Calculated properties

crystal	space group	case	theory	remark	result	experiment
YAlN₂	No. 156	(11-20) facet, 8.6 Å thick film	DFT (PBEsol)	-	ionization potential (IP) 3.89 eV	-
InGa₃O₆	No. 146	-	DFT (LDA)	-	formation enthalpy -2.15 eV atom⁻¹	-
Ga₃AlP₂As₂	No. 160	(11-20) facet, 7.9 Å thick film	PET-OMat-S (machine-learned potential)	-	surface energy per unit area 0.66 J/m²	-
In₂SeS	No. 160	-	hybrid DFT (HSE06)	-	calculated smallest valence-to-conduction band gap at the same k-point 1.402 eV	-
PtPdSi₂	No. 26	(010) facet, 18.2 Å thick film	DFT (PBE)	-	average nearest-neighbour interatomic distance 2.426 Å; film thickness measured between the outermost atomic centers 17.02 Å; closest atom–atom distance 2.386 Å	-
ZrHfGeSiO₈	No. 47	-	DFT (PBE)	-	mean atomic volume 11.1 A^3/atom	-
CsCl-type MnRh	-	(110) facet, 8.4 Å thick film	DFT (LDA)	-	magnetic moment 1.87 Bohr magnetons per atom	-
chalcopyrite MgSiAs₂	-	-	DFT (LDA)	-	calculated band gap 1.08 eV	band gap 1.83 eV
Hf₂ZrSe₆	No. 12	freestanding sheet, layer count 1	PBE0@PBE	-	ionization potential (IP) 6.25 eV	-
Ag₃Zn	No. 221	Zn_Ag (q = 0), 32-atom simulation cell, Ag-rich chemical potentials	revPBE+D3(BJ)	doubtful: it includes the strain energy of another functional's geometry	formation enthalpy 0.10 eV	-
C11b Cr₂Al	-	-	DFT (PBEsol)	-	mean atomic volume 12.2 A^3/atom	-
MoGeSi	I4mm	-	DFT (PBEsol)	-	electronic density of states near the Fermi level (within about 0.2 eV) 0.125 states/eV per atom; VRH shear modulus G 167.6 GPa; Young's modulus (Voigt–Reuss–Hill average) 392.5 GPa; C11 378.1 GPa; C12 113.8 GPa; C13 93.67 GPa	-
BaCaTiRuO₆	No. 47	-	DFT (LDA)	-	electronic density of states near the Fermi level (within about 0.4 eV) 0.337 states/eV per atom; VRH shear modulus G 92.66 GPa; Young's modulus (Voigt–Reuss–Hill average) 242.1 GPa	-
PbBr₂	No. 166	-	DFT (LDA)	-	calculated band gap 2.27 eV	PbBr2 (Pnma): band gap 4.1 eV (8 K, two-photon excitation spectroscopy)
SnGe₃	No. 160	-	WC	-	electronic density of states near the Fermi level (within about 0.4 eV) 0.071 states/eV per atom	-
Ga₂AlP₂As	No. 8	(010) facet, 7.8 Å thick film	PBE0@PBE	-	CBM depth below vacuum 3.59 eV	-
SnO₂	No. 194	-	DFT (PBEsol)	-	average electronic part of the relative permittivity 2.706	SnO2 (rutile, P42/mnm): electronic permittivity 3.92 (low temperature)
GeSi₆C	No. 6	As_Ge, 1 in every 4 substituted	DFT (PBEsol)	-	electronic density of states near the Fermi level (within about 0.4 eV) 0.151 states/eV per atom	-
TaMoGe₂Si₂	No. 109	-	AM05	-	mean atomic volume 14.5 A^3/atom	-
Ca₄SnPbO₈	No. 10	-	DFT (PBE)	-	theoretical density 5.242 g/cc; average nearest-neighbour interatomic distance 2.217 Å; lattice constant a 5.849 Å; unit-cell edge length b 3.363 Å; c lattice constant 9.892 Å; conventional unit cell angle β 90.35 °	-
Bi₂Sb₂S₃Te₃	No. 12	freestanding sheet, 2-layer slab	revTPSS	-	average electron effective mass 0.12 m_0	-
TiS₂	No. 136	-	DFT (PBEsol)	-	formation enthalpy -1.24 eV atom⁻¹	TiS2 (hexagonal, P-3m1): formation enthalpy -407.1 kJ/mol (298 K)
ScZnInO₄	No. 74	Mn_Sc, 1 in every 4 substituted	DFT (PBE)	-	total magnetization of the cell 3.999 μB; maximum spin magnetic moment on a single atom 3.640 μB	-
hcp Al	-	Mg_Al, 1 in every 48 substituted	SevenNet-0 (machine-learned potential)	-	ΔE_sub 0.11 eV	-
Al₅P₃As₂	No. 44	(100) facet, 4.0 Å thick film	DFT (r2SCAN)	-	ionization potential (IP) 6.14 eV	-
AlB₅N₆	No. 146	V_N (q = 0) (site 1 of 4), 48-atom simulation cell, with respect to the elemental phases	PW91	doubtful: it includes the strain energy of another functional's geometry	formation enthalpy 6.72 eV	-
beta-InSe	P63/mmc	sheet, 3 layers	HSE06@PBE	-	calculated smallest valence-to-conduction band gap at the same k-point 1.492 eV	bulk InSe (P63/mmc): band gap 1.34 eV (single crystal, 17 K, optical absorption edge)
TaNbN2	P-6m2	(11-20) surface, 8.9 Å film	r2SCAN+SOC	-	electronic density of states near the Fermi level (within about 0.2 eV) 0.278 states/eV per atom	-
Na₂PtC₂	No. 164	(11-20) facet, 9.1 Å thick film	DFT (PBE)	-	ionization potential (IP) 3.45 eV	-
Mg₂CdZn₃O₆	No. 156	P_O (site 5 of 6), 1 in every 18 substituted	DFT (PBE)	-	ΔE_sub 4.19 eV	-
Zr₂NbMoC₄	No. 2	Si_C (next to 2 Mo, 1 Nb and 3 Zr), 1 in every 16 substituted	DFT (PBE)	-	lattice constant a 3.273 Å; unit-cell edge length b 5.635 Å; c lattice constant 5.623 Å; average distance from the impurity site to the 6 nearest atoms 2.532 Å; volume change per atom 3.429 %	-
mawbyite (H₂PbFe₂As₂O₁₀)	-	Pt_Fe, with 16.7% platinum	DFT (r2SCAN)	not the ground state	total magnetization of the cell 24 μB; maximum spin magnetic moment on a single atom 3.862 μB	-